[PBEsol] HfZr5N6 (C2/m), (100) biaxial strain, ε = -1%: V/N = 11.6 Å³ per atom
[r2SCAN] Ni3Sn (Fm-3m): V/N = 12.6 Å³ per atom [experiment: volume = 13.37 Å³/atom (diffraction)]
[PBE] LaMnMg2 (P4/mmm), on the lattice of LaMnAl2: density of electronic states g(E) within roughly 0.2 eV on either side of the Fermi level = 0.954 states/eV per atom, mean magnitude of the group velocity on the Fermi surface = 3.609 10⁵ m/s, spin polarization P close to the Fermi level = -22.82 %, largest atomic spin magnetic moment = 2.819 Bohr magnetons
[WC] TiMoC (P3m1) (remark: doubtful: it includes the strain energy of another functional's geometry): E_form = -0.52 eV per atom
[LDA] ordered Hf0.5Zr0.5Se2, isolated sheet, uniaxial strain εxx = +1.5%, x ∥ shortest lattice vector: ionisation energy = 5.67 eV
[PBE0@PBE] ordered W0.25Mo0.75Se0.25Te1.75 (P3m1), (0001) biaxial strain, ε = +1.5%: computed minimum direct energy gap = 1.748 eV
[r2SCAN] HfVN2 (R-3m), using the TiVN2 cell parameters: average nearest-neighbor distance ⟨dNN⟩ = 2.066 Å, Hf-site bond length averaged over the 6 nearest neighbours = 2.129 Å
[r2SCAN+D3(BJ)] CaZn2Te3 (P3m1), at a pressure of 2 GPa: computed minimum direct energy gap = 1.705 eV